HSE06 predicts that an atomically thin sheet of Sb2O2ClBr has an electron affinity of 4.60 eV.
SevenNet-0 (machine-learned potential) gives tetragonal Sr3HfTi2O9 (P4/mmm, no. 123) a formation energy of -3.24 eV per atom.
PET-OMat-S (machine-learned potential) predicts that Ni4Al2BiSb (Pm) (-0.5% uniaxial strain along [001]) has a volume of 15.3 Å³ per atom.
r²SCAN gives MoAg (Pm-3m) (remark: doubtful) a mean Fermi velocity of 4.305 10⁵ m/s.
PBEsol predicts that delafossite CuInO2 (R-3m, no. 166) (+0.5% biaxial strain in the (10-10) plane) (remark: without LO-TO splitting) has a highest zone-center phonon of 647 cm⁻¹. In experiments on unstrained CuInO2 (3-layer polytype, R-3m), the highest zone-centre phonon is 678 cm⁻¹ (powder, Raman).
r²SCAN predicts that MgSc (Pm-3m) (on the lattice of MgEr) (remark: without LO-TO splitting) has a highest zone-center phonon of 221 cm⁻¹.
PBEsol predicts that trigonal GeSi5C6 (P3m1, no. 156) has a density of 3.722 g/cm³, a mean distance to the nearest neighbour of 1.892 Å, a lattice constant a of 3.105 Å, a lattice constant c of 15.24 Å and a mean distance from the Ge site to its 4 nearest neighbours of 1.942 Å.
PBE predicts that cubic double perovskite Ba2CaMoO6 (+3% biaxial strain in the (001) plane) (remark: without LO-TO splitting) has a highest zone-center phonon of 754 cm⁻¹. As measured, unstrained Ba2CaMoO6 (Fm-3m) has a highest zone-centre phonon of 802 cm⁻¹ (powder, Raman).
LDA gives Mo2S2SeTe (P3m1) a formation energy of -0.77 eV per atom.
SevenNet-0+D3(BJ) (machine-learned potential) gives hexagonal InGaSeTe (P-6m2, no. 187) (+3.6% uniaxial strain along [11-20]) (remark: without LO-TO splitting) a highest zone-center phonon of 238 cm⁻¹.
PBEsol gives orthorhombic Hf2NbTi5Si8 (Pmm2, no. 25) (-2.4% biaxial strain in the (010) plane) a volume of 14.9 Å³ per atom.
PBE predicts that TiMoC (R3m) has a formation energy of -0.44 eV per atom.
r²SCAN gives hexagonal Ti (P6/mmm, no. 191) (at 8 GPa) (remark: doubtful: the average over energy may be far from the value at the Fermi level itself, and can even change the other way) a density of states within about 0.2 eV of the Fermi level of 0.792 states/eV per atom.
optB86b-vdW gives tetragonal RbWAs2F (P4/mmm, no. 123) a calculated band gap of 0.00 eV.
PBEsol gives trigonal Fe3Co10Pt (P3m1, no. 156) (+2% biaxial strain in the (0001) plane, other dimensions held) a mean distance to the nearest neighbour of 2.466 Å, a shortest distance from Co to its first shell of neighbours of 2.425 Å and a longest distance from Co to its first shell of neighbours of 2.677 Å.
PET-MAD-S 1.6 (machine-learned potential) gives Al2TaNbO8 (Cm) (+2.4% biaxial strain in the (001) plane) a volume of 12.2 Å³ per atom.